DFT results

Formula; Space group; Method; Volume [Å³ per atom]; observed
Mo4C; Pmn21; r2SCAN meta-GGA; 13.7; -
VOSe; C2/m; r2SCAN+rVV10; 16.2; -
K4Fe12O21H2; C2/m; r2SCAN+U; 12.5; -
CuMn3O4; C2/m; r2SCAN+U; 12.6; -
TaCu2O3; P2; r2SCAN meta-GGA; 13.1; -
calcium nitride (Ca3N2); C2/m; r2SCAN meta-GGA; 17.1; -
CoMgS2; P63/mmc; r2SCAN+rVV10; 16.5; -
In2ScN3; P63mc; r2SCAN meta-GGA; 15.2; -
nickel chromate (NiCrO4); Cmcm; r2SCAN+U; 11.6; volume = 11.51 Å³/atom (diffraction)
LiCuMgSiS4; I-4; r2SCAN meta-GGA; 19.4; -
HfZn2GeO6; P21/c; r2SCAN+rVV10; 12.0; -
AlCo2W3; P4/mmm; r2SCAN meta-GGA; 14.0; -